DFT results

ScAgOSe in P4/nmm; PBEsol; volume: 16.1 Å³/atom
NiPt2 in Cmmm; PET-OMat-S (machine-learned potential); volume: 14.2 Å³/atom
molybdenum phosphide MoP₂ in #36; r²SCAN; volume: 14.8 Å³/atom
AlAsS2 in P2/c, at 3 GPa; r²SCAN; volume: 18.7 Å³/atom
CuScSeTe in #160, -4.5% uniaxial strain along [11-20]; PBEsol; volume: 26.0 Å³/atom
famatinite-type In₀.₇₅Ga₀.₂₅As in #121, +1.5% uniaxial strain along [001]; r²SCAN; volume: 27.1 Å³/atom
Hf2OCl5 in I4/mmm, +1% biaxial strain in the (001) plane; r²SCAN; volume: 27.8 Å³/atom
C₆H₁₆ClN in #159, at 1 GPa; r²SCAN+D3(BJ); volume: 7.8 Å³/atom; vs lab value: C6H16ClN (P31c) at ambient pressure: volume 8.60 Å³/atom (120 K, diffraction)
lead iron hydride Pb₂FeH₆ in #225; r²SCAN; volume: 11.0 Å³/atom
NaNbS2 in P-6m2; HISS+SOC; volume: 17.6 Å³/atom; vs lab value: NaNbS2 (P63/mmc): volume 17.81 Å³/atom (diffraction)
titanium telluride Ti₃Te₄ in #148, -1% biaxial strain in the (0001) plane; r²SCAN; volume: 28.5 Å³/atom
rutile O₂Sn; rigid-ion Morse (force field); volume: 12.0 Å³/atom; vs lab value: volume 11.92 Å³/atom (diffraction)
intermetallic CoCu₆Al₇ in #10, +1.5% biaxial strain in the (001) plane; PBEsol; volume: 12.7 Å³/atom
BiNNiO in #129, at 12 GPa; PBEsol; volume: 12.0 Å³/atom
calcium cadmium sulfide CaCd₂S₃ in #12; r²SCAN; volume: 21.2 Å³/atom
Bi₂FInO₄ in #12, +1.6% biaxial strain in the (001) plane; MACE-MPA-0 (machine-learned potential); volume: 14.8 Å³/atom
ordered Ga₀.₈Al₀.₂P in #119; PET-OMat-S (machine-learned potential); volume: 20.9 Å³/atom
Ba₂CoO₂S₂Zn in #156; r²SCAN; volume: 21.1 Å³/atom
ordered Ti₂Mo₀.₅W₀.₅Ni in #123; PBEsol; volume: 14.3 Å³/atom
scandium zinc silicide Sc₃Zn₄Si₄ in #71; PET-OMat-S (machine-learned potential); volume: 16.6 Å³/atom
intermetallic Hf₂Co₂Cu in #127; PET-OMat-S (machine-learned potential); volume: 15.2 Å³/atom
PbS in Pm-3m, at 1.5 GPa; vdW-DF3-opt1; volume: 22.9 Å³/atom; vs lab value: PbS (Fm-3m) at ambient pressure: volume 26.06 Å³/atom (250 K, diffraction)
Co4RhNiAl6 in Imm2; r²SCAN (remark: doubtful); volume: 11.8 Å³/atom
lead gallium tantalum oxide Pb₄GaTaO₈ in #65; PET-MAD-S 1.6 (machine-learned potential); volume: 14.3 Å³/atom
W in #223, +1% uniaxial strain along [111]; r²SCAN; volume: 16.2 Å³/atom; vs lab value: unstrained W (Pm-3n): volume 16.42 Å³/atom (diffraction)
Ta3Ni in Pm-3n; MACE-MPA-0 (machine-learned potential); volume: 16.1 Å³/atom
calcium antimonide CaSb in #194, +4.5% biaxial strain in the (0001) plane; r²SCAN (remark: doubtful: the k-mesh, or the interpolation on it, may be too coarse); volume: 34.6 Å³/atom
Cd2Zn4S5Te in P3, -4.5% biaxial strain in the (0001) plane; r²SCAN; volume: 21.4 Å³/atom
beta1-Cu3Al in Fm-3m; SevenNet-0 (machine-learned potential); volume: 12.4 Å³/atom
SrCo2O3 in Cmmm; PBEsol; volume: 12.7 Å³/atom
ordered MnGa₀.₅Al₀.₅ in #123; PBEsol; volume: 12.3 Å³/atom
VPd5 in Cmmm; PET-OMat-S (machine-learned potential); volume: 14.9 Å³/atom